Computed values

compound & space group & system & method & remark & result & measured \\
\hline
NaNCS & R3m & - & WC & - & volume 19.7 Å³ per atom & NaNCS (Pnma): volume 19.36 Å³/atom (diffraction) \\
InB$_{2}$N$_{2}$P & P3m1 & - & r2SCAN+SOC & - & mean electron effective mass 0.23 electron masses & - \\
TaNi$_{2}$ & I4/mmm & - & PET-OMAD-S (machine-learned potential) & - & lowest optical phonon at the zone centre (negative if imaginary) 169.3 cm⁻¹ & - \\
ScAl2GaN4 & R-3m & - & PET-OMAD-S+D3(BJ) (machine-learned potential) & - & lowest optical phonon at the zone centre (negative if imaginary) 136.1 cm⁻¹ & - \\
GaAlPSb & Pmm2 & ε_[010] = -1.2%, uniaxial & HSE06 hybrid DFT & doubtful: the step to a band edge, which was taken from another method's bands, may not hold here & theoretical smallest direct gap 1.044 eV & - \\
CaMg3O4 & Pm-3m & - & PET-OMAD-S (machine-learned potential) & - & volume 10.6 Å³ per atom & - \\
CsCl-type RuZr & - & - & DFT (PBEsol) & - & volume 16.9 Å³ per atom & volume 17.21 Å³/atom (diffraction) \\
Heusler HfPd2Al & Fm-3m & - & DFT-LDA & - & density of states within about 0.2 eV of the Fermi level 0.582 states/eV per atom; mean Fermi velocity 4.643 10⁵ m/s & - \\